[r2SCAN] chalcopyrite NaPN₂ in I-42d (remark: doubtful: it includes the strain energy of another functional's geometry): E_f = -0.75 eV atom⁻¹
[PBEsol] β-BaCu₂S₂: VRH shear modulus G = 35.31 GPa, aggregate Young's modulus Y (VRH) = 91.90 GPa, C11 = 146.6 GPa, C12 = 31.34 GPa, C13 = 53.04 GPa
[rVV10] BN (boron nitride) in Fmm2: ΔE relative to the ZB phase = -86.58 meV/atom
[LDA] RhO2 in P42/mnm: wavenumber of the lowest-lying optical phonon at the Brillouin zone centre (negative if imaginary) = 126.7 cm^-1
[r2SCAN] L10 PtZn in P4/mmm: DOS within ~0.2 eV of E_F = 0.206 states/eV per atom, average band velocity magnitude at E_F = 11.84 10⁵ m/s
[PBEsol] CaPbF₆ (calcium hexafluoroplumbate(IV)) in Fm-3m: theoretical direct gap E_g,dir = 3.632 eV
[PBE+D3(BJ)] AlBAs2 in P-4m2, -0.5% uniaxial strain along [100]: elastic strain energy = 0.240 meV/atom, uniaxial tensile stress (negative in compression) = -0.846 GPa
[rev-vdW-DF2] TiSb₂ (titanium diantimonide) in I4/mcm: average volume per atom = 21.6 Å3/atom; vs observed: volume 21.42 Å³/atom (293 K, diffraction)
[PBEsol] NaRhO₂ in R-3m, lattice fixed to that of CuRhO₂: wavenumber of the lowest-lying optical phonon at the Brillouin zone centre (negative if imaginary) = -202.1 cm^-1
[PBE] ordered LiI₀.₇₅Cl₀.₂₅ in Pm-3m: Debye temperature (elastic) = 213.2 K
[B3LYP] alpha-germanium(II) telluride, -2% (0001) biaxial strain: theoretical direct gap E_g,dir = 1.651 eV
[PBEsol+D3] LiGaSi in F-43m, on the lattice of LiAlSi: theoretical energy gap = 0.17 eV
[PBEsol] Ti₂CuAl in P4/mmm: E_f = -0.26 eV atom⁻¹
[PBE] blue gold (AuIn₂), +2% [110] uniaxial strain, lateral dimensions fixed: DOS within ~0.2 eV of E_F = 0.352 states/eV per atom, average band velocity magnitude at E_F = 11.34 10⁵ m/s, elastic strain energy = 2.274 meV/atom, uniaxial tensile stress (negative in compression) = 1.438 GPa
[r2SCAN] Pt (platinum): DOS within ~0.2 eV of E_F = 1.751 states/eV per atom, average band velocity magnitude at E_F = 4.345 10⁵ m/s, polarization-averaged intraband plasma energy = 8.882 eV, orientation-averaged ρλ product = 3.591 10⁻¹⁶ Ω m²; vs observed: plasma energy 5.15 eV (Drude fit by eye to infrared optical constants)
[PBEsol] zinc-blende BP in F-43m, -0.75% uniaxial strain along [111]: bulk modulus B_0 = 173 GPa; vs observed: unstrained BP (F-43m): bulk modulus 173 GPa